DFT results

- LuScCo6B4 [P6/mmm]: r2SCAN meta-GGA B0 226 GPa
- ReIrGa2Al2 [F222]: r2SCAN meta-GGA cell volume per atom 14.2 A^3/atom
- SmSI [R-3m]: DFT (PBE) theoretical density 4.73 g/cm³, E_compound − E_competing phases -25 meV/atom; vs observed: density 5.27 g/cm³ (rhombohedral, X-ray density)
- Sr2ZnWO6 [P21/c]: r2SCAN meta-GGA cell volume per atom 12.5 A^3/atom; vs observed: volume 12.52 Å³/atom (diffraction)
- CsCl-type potassium fluoride: r2SCAN meta-GGA electronic contribution to the dielectric constant from r2SCAN 2.11; vs observed: KF (Fm-3m): electronic permittivity 1.85
- LiTbMgHg4 [Amm2]: r2SCAN meta-GGA (remark: 4f moments left out) magnetization M 0.00 Bohr magnetons per atom
- NiFe2TiO6 [R3]: r2SCAN meta-GGA E_f -2.04 eV/atom
- Cs2TlAlH6 [Fm-3m]: PBE0 cell volume per atom 17.3 A^3/atom
- EuZn2Ge2 [I4/mmm]: r2SCAN meta-GGA theoretical density 7.28 g/cm³, E_compound − E_competing phases 6 meV/atom, cohesion energy 3.02 eV/atom, total DOS at the Fermi energy 0.29 per eV per atom
- Cs2TlAsBr6 [Fm-3m]: r2SCAN meta-GGA theoretical density 4.47 g/cm³, E_compound − E_competing phases 20 meV/atom, cohesion energy 2.67 eV/atom
- LiBaBi [Pnma]: DFT (PBE) E_f -0.86 eV/atom
- Ba2ZnH6 [C2], start: HSE06: G0W0 from HSE06 lowest direct QP gap from one-shot GW starting from HSE06 5.52 eV, smallest vertical gap relative to the band gap Eg, both from HSE06-based G₀W₀ 0.84 eV